According to MACE-MPA-0 (machine-learned potential), hexagonal BeZnS2 (P-6m2) has a volume of 17.8 Å^3/atom.
At the r²SCAN level, trigonal HgCd3S2Se2 (P3m1) shows a volume of 27.3 Å^3/atom.
According to PBEsol, rhombohedral ScGaAl2O6 (R3) (R3 configuration, 38% heteroatomic pairs) has a volume of 9.5 Å^3/atom.
According to PBE, goethite (HFeO2) (spins antiparallel between neighbouring (010) planes) has a volume of 8.8 Å^3/atom. When HFeO2 (Pnma) is measured, the volume is 8.63 Å³/atom (273 K, diffraction).
According to PET-MAD-S 1.6 (machine-learned potential), orthorhombic Sr2ZrHfO6 (Amm2) (at 4 gigapascals) has a volume of 13.8 Å^3/atom.
According to PET-OMAD-S (machine-learned potential), orthorhombic Mg2ZnO3 (Immm) (ε_biax = -1.6% in the (010) plane) has a volume of 9.3 Å^3/atom.
According to PBE, W3Re (P2/m) (+2% biaxial strain in the (001) plane) has a volume of 16.2 Å^3/atom.
According to PBEsol, monoclinic Pt2PdNiSi4 (Pm) (ε_biax = -0.75% in the (001) plane) has a volume of 14.0 Å^3/atom.
According to PBE, tetragonal Ba2RuMnBi4 (I-4m2) (ε_biax = +1.5% in the (001) plane) (remark: doubtful) has a volume of 31.6 Å^3/atom.
According to PBEsol, tetragonal Cu2ZnSnSe4 (I-42m) (ε_biax = +1% in the (100) plane) has a volume of 22.9 Å^3/atom. Experiment gives unstrained Cu2ZnSnSe4 (I-42m) a volume of 22.93 Å³/atom (diffraction).
At the PBE level, AuCuSn2 (Imm2) (-1.5% biaxial strain in the (100) plane) shows a volume of 21.3 Å^3/atom.
According to CHGNet 0.3.0 (machine-learned potential), cinnabar-type CdTe (ε_biax = -3% in the (10-10) plane) has a volume of 32.0 Å^3/atom. In the lab, unstrained CdTe (F-43m) shows a volume of 34.01 Å³/atom (diffraction).
At the SevenNet-0 (machine-learned potential) level, trigonal KLiNb2Se4 (P-3m1) (+3% axial strain in the [11-20] direction) shows a volume of 21.1 Å^3/atom.
According to PBE+D3, cubic Cs2SeBr6 (Fm-3m) (-2.4% axial strain in the [111] direction) has a volume of 36.3 Å^3/atom.
At the LDA level, hexagonal AlV (P-6m2) shows a volume of 13.7 Å^3/atom.
According to PBEsol, orthorhombic HfNbSiGe (Pmm2) has a volume of 16.7 Å^3/atom.
According to SevenNet-l3i5 (machine-learned potential), cubic GeHfO3 (Pm-3m) has a volume of 13.7 Å^3/atom.
At the PET-OMAD-S (machine-learned potential) level, tetragonal Nb2CN (P4/nmm) (-0.8% axial strain in the [001] direction) shows a volume of 10.8 Å^3/atom.
According to PBE, rhombohedral Pb2CuB2O6 (R-3m) (at 12 gigapascals) has a volume of 10.8 Å^3/atom.
At the PBE level, cubic Ge3As4 (P-43m) shows a volume of 24.1 Å^3/atom.
According to LDA, WC-type NbN (P-6m2) (-0.5% axial strain in the [0001] direction) has a volume of 10.4 Å^3/atom. Experimentally, unstrained NbN (P-6m2) has a volume of 10.44 Å³/atom (diffraction).
At the PBE level, half-Heusler TiNiSn (F-43m) (+0.75% biaxial strain in the (001) plane) shows a volume of 17.7 Å^3/atom. Experimentally, unstrained TiNiSn (F-43m) has a volume of 17.44 Å³/atom (diffraction).
According to PET-OMat-S (machine-learned potential), tetragonal Mn3Zn2Al (P4/mmm) has a volume of 13.4 Å^3/atom.
According to PBEsol, orthorhombic NbWGeSi3 (Amm2) has a volume of 14.3 Å^3/atom.
At the MACE-MPA-0 (machine-learned potential) level, orthorhombic Ti4CoAl7 (Imm2) shows a volume of 15.3 Å^3/atom.
At the SevenNet-l3i5 (machine-learned potential) level, AgCu2Al (R-3m) (at 4.5 GPa) shows a volume of 13.6 Å^3/atom.
According to GFN1-xTB (tight binding), Sn2Si3 (Imm2) (-1% biaxial strain in the (100) plane) has a volume of 25.4 Å^3/atom.
According to PBE, monoclinic Ag5CuSn2 (Pm) has a volume of 18.7 Å^3/atom.
According to rSCAN, cubic NbV (Pm-3m) (remark: doubtful) has a volume of 15.9 Å^3/atom.
At the PBE+D3(BJ) level, trigonal CdZnSSe (P3m1) shows a volume of 23.8 Å^3/atom.
At the LDA level, cubic Mg2ZrO4 (Fd-3m) shows a volume of 11.1 Å^3/atom.
At the r2SCAN+rVV10 level, rhombohedral CaZnO2 (R3m) shows a volume of 14.5 Å^3/atom.